formula & symmetry & theory & remark & bulk modulus [GPa] & experiment \\
\hline
orthorhombic ZrMoS$_{4}$ (zirconium molybdenum sulfide) & Pmmn & GFN1-xTB (tight binding) & doubtful: it relaxed to a cell whose proportions differ from the given one's by over 8% & 52 & - \\
Ga4Al3N7 & R3m & PBEsol & - & 194 & - \\
tetragonal BeMgZn$_{2}$Te$_{4}$ (beryllium magnesium zinc telluride) & P-42m & BEEF-vdW & - & 42 & - \\
LaGaTe2 & Pmc21 & PBEsol & - & 55 & - \\
tetragonal intermetallic VCr$_{2}$ & I4/mmm & r2SCAN & - & 255 & - \\
AgCuGa2Se4 & I-42m & PET-MAD-S 1.6+D3(BJ) (machine-learned potential) & - & 63 & - \\
tetragonal intermetallic NiCo$_{2}$Ga$_{3}$ & P4/mmm & r2SCAN & - & 192 & - \\
Ga4NSbPAs & I-4 & PET-OMat-S (machine-learned potential) & - & 74 & - \\
trigonal intermetallic Ni$_{3}$Al$_{2}$Sn & P-3m1 & PBEsol & - & 161 & - \\
monoclinic intermetallic Au$_{2}$AgCuIn$_{2}$ & C2 & MACE-MPA-0 (machine-learned potential) & - & 80 & - \\
orthorhombic intermetallic MoAg$_{3}$ & Pmmm & PBEsol & - & 154 & - \\
cubic Laves phase NbCr$_{2}$ & - & PET-OMAD-S (machine-learned potential) & - & 178 & bulk modulus = 229.4 GPa (experiment quoted from Chu et al. 1995) \\